Computed values

formula; space group; system; method; result; experiment
D019 YAl3; P63/mmc, no. 194; -; LAK; cell volume per atom 20 Å3/atom; -
LiSrBO3; P21/c; -; r2SCAN; cohesive energy 5.85 eV per atom; -
FeB-type ThSi; -; -; MS2; cell volume per atom 24 Å3/atom; volume = 24.08 Å³/atom (diffraction)
monoclinic WO2; -; -; PET-OMATPES (a learned potential that was trained on r²SCAN), at its own relaxed structure and not DFT's; formation energy from the elements -2.0 eV per atom; formation enthalpy = -137 kcal/mol
alpha-PbAlO(BO3); -; -; r²SCAN+rVV10; cohesive energy 6.08 eV per atom; -
rock-salt BaO; Fm-3m, no. 225; -; PBE+D3; ε∞ 4.19; electronic permittivity = 4 (square of refractive index)
B2 NiGa; Pm-3m; -; rev-vdW-DF2; formation energy from the elements -0.3 eV per atom; formation enthalpy = -89.7 kJ/mol, or -0.465 eV per atom (give or take 0.02, by high-temperature direct synthesis calorimetry)
barium europium zinc oxide (BaEu2ZnO5); Pnma, no. 62; -; PBEsol; cell volume per atom 14 Å3/atom; volume = 14.48 Å³/atom (diffraction)
thenardite (Na2SO4); Fddd, no. 70; single point on the r2SCAN geometry; r²SCAN with independent particles and HSE06's gap, at long wavelengths; "refractive index 1.51; refractive index anisotropy (Δn) 0.0121"; refractive index = 1.477 (thenardite, at 589 nm), size of the birefringence = 0.015 (thenardite, single crystal, at 589 nm)
orthorhombic ZnGeN2; Pna21; on the r2SCAN structure; G0W0@r²SCAN; theoretical minimum direct band gap 3.45 eV; band gap = 3.4 eV (photoluminescence)
intermetallic GdIn3; Pm-3m, no. 221; -; PBE+D3; a 4.597 Å; a = 4.61 Å (AuCu3 type, X-ray diffraction)
Co2FeGa; Fm-3m; -; PET-OMATPES (a learned potential that was trained on r²SCAN), at its own relaxed structure and not DFT's; formation energy from the elements -0.3 eV per atom; formation enthalpy = -103 kJ/mol (give or take 0.027, at 298 K, by direct synthesis calorimetry)